* wurtzite InN (space group P6_3mc): LDA (remark: doubtful) G_Hill 55.62 GPa, VRH Young's modulus 147.9 GPa, single-crystal elastic constant C11 225.6 GPa, single-crystal elastic constant C12 115.0 GPa, single-crystal elastic constant C13 94.92 GPa, single-crystal elastic constant C33 239.1 GPa [observed: C12 = 104 GPa (298 K); InN (P63mc): C11 = 225 GPa (film, grazing-incidence inelastic x-ray scattering), C13 = 108 GPa (film, grazing-incidence inelastic x-ray scattering), C33 = 265 GPa (film, grazing-incidence inelastic x-ray scattering)]
* VNiSr2O6 (space group P4/mmm): PET-OMat-S (machine-learned potential) G_Hill 80.23 GPa, VRH Young's modulus 199.6 GPa, single-crystal elastic constant C11 261.9 GPa, single-crystal elastic constant C12 77.27 GPa, single-crystal elastic constant C13 79.41 GPa, single-crystal elastic constant C33 187.2 GPa
* HfSnTe2Se2 (space group C2): PET-MAD-S 1.6+D3(BJ) (machine-learned potential) G_Hill 8.76 GPa, VRH Young's modulus 22.04 GPa, Poisson's ratio ν_H in the Hill approximation 0.258, isotropic aggregate V_P 2.173 km s⁻¹, aggregate shear-wave velocity V_S 1.242 km s⁻¹, Debye temperature (elastic) 126.1 K
* NiPdPtFe (space group Pmmm): PET-OMat-S (machine-learned potential) G_Hill 84.35 GPa, VRH Young's modulus 211.0 GPa, Poisson's ratio ν_H in the Hill approximation 0.251, isotropic aggregate V_P 4.466 km s⁻¹, aggregate shear-wave velocity V_S 2.576 km s⁻¹, Debye temperature (elastic) 356.9 K
* TlGaSSe (space group P4/mmm): PET-OMat-S (machine-learned potential) G_Hill 13.07 GPa, VRH Young's modulus 36.10 GPa, single-crystal elastic constant C11 108.8 GPa, single-crystal elastic constant C12 50.48 GPa, single-crystal elastic constant C13 33.34 GPa, single-crystal elastic constant C33 50.06 GPa
* AlGa2InO6 (space group R3): MACE-MPA-0+D3(BJ) (machine-learned potential) G_Hill 88.50 GPa, VRH Young's modulus 230.3 GPa, single-crystal elastic constant C11 351.1 GPa, single-crystal elastic constant C12 162.6 GPa, single-crystal elastic constant C13 112.2 GPa, single-crystal elastic constant C33 283.6 GPa
* half-Heusler LuPtBi (space group F-43m): MACE-MPA-0 (machine-learned potential) G_Hill 31.61 GPa, VRH Young's modulus 86.20 GPa, single-crystal elastic constant C11 160.7 GPa, single-crystal elastic constant C12 77.45 GPa, single-crystal elastic constant C44 26.26 GPa, Poisson's ratio ν_H in the Hill approximation 0.363
* Cd3Mg2LiO8 (space group R3m): SevenNet-0 (machine-learned potential) G_Hill 24.20 GPa, VRH Young's modulus 65.96 GPa, single-crystal elastic constant C11 119.3 GPa, single-crystal elastic constant C12 68.84 GPa, single-crystal elastic constant C13 59.86 GPa, single-crystal elastic constant C33 109.0 GPa
* BiMg3H3 (space group Pm-3m): PET-MAD-S 1.6 (machine-learned potential) G_Hill 21.71 GPa, VRH Young's modulus 55.26 GPa, single-crystal elastic constant C11 80.61 GPa, single-crystal elastic constant C12 20.43 GPa, single-crystal elastic constant C44 17.41 GPa, Poisson's ratio ν_H in the Hill approximation 0.273
* Nb5MoN6 (space group Cmmm): SevenNet-0 (machine-learned potential) G_Hill 88.51 GPa, VRH Young's modulus 242.3 GPa, Poisson's ratio ν_H in the Hill approximation 0.369, isotropic aggregate V_P 7.237 km s⁻¹, aggregate shear-wave velocity V_S 3.301 km s⁻¹, Debye temperature (elastic) 498.4 K
* GaP (space group Pa-3): GFN1-xTB (tight binding) G_Hill 39.74 GPa, VRH Young's modulus 98.71 GPa, single-crystal elastic constant C11 120.0 GPa, single-crystal elastic constant C12 35.71 GPa, single-crystal elastic constant C44 38.22 GPa, Poisson's ratio ν_H in the Hill approximation 0.242 [observed: GaP (F-43m): shear modulus = 55.3 GPa (isotropic average of measured elastic constants), Young's modulus = 142 GPa, Poisson's ratio = 0.31 (single crystal)]
* ordered InSb0.25P0.75 (space group P-43m): GFN1-xTB (tight binding) G_Hill 15.62 GPa, VRH Young's modulus 43.25 GPa, single-crystal elastic constant C11 78.92 GPa, single-crystal elastic constant C12 54.04 GPa, single-crystal elastic constant C44 18.19 GPa, Poisson's ratio ν_H in the Hill approximation 0.384
* Sn2ZnMgO6 (space group R3): rigid-ion Morse (force field) G_Hill 64.32 GPa, VRH Young's modulus 168.7 GPa, single-crystal elastic constant C11 288.2 GPa, single-crystal elastic constant C12 115.1 GPa, single-crystal elastic constant C13 81.45 GPa, single-crystal elastic constant C33 228.0 GPa
* CoW7 (space group Im-3m): EAM (force field) G_Hill 139.4 GPa, VRH Young's modulus 356.6 GPa, single-crystal elastic constant C11 437.3 GPa, single-crystal elastic constant C12 185.4 GPa, single-crystal elastic constant C44 149.1 GPa, Poisson's ratio ν_H in the Hill approximation 0.279
* Cd2Ni3Co3N2 (space group P4mm): PET-OMat-S (machine-learned potential) G_Hill 74.83 GPa, VRH Young's modulus 197.6 GPa, energy relative to the Pmmm ordering -3.967 meV/atom
* 4H-SiC: GFN1-xTB (tight binding) G_Hill 135.0 GPa, VRH Young's modulus 331.8 GPa, total energy with respect to the P3m1 structure 4.48 meV/atom, Poisson's ratio ν_H in the Hill approximation 0.229, H_V (empirical estimate) 20.39 GPa [observed: Young's modulus = 440 GPa (4-layer polytype, ceramic, mixed 4H/6H, powder with 0.22 wt% O, 3.19 g/cm3), Poisson's ratio = 0.14 (4H, single crystal, 298 K), Knoop hardness = 23.9 GPa (4-layer polytype, ceramic, 300 g load, mixed 4H/6H, powder with 0.98 wt% O, 3.12 g/cm3); SiC (alpha, P63mc): shear modulus = 192 GPa (293 K)]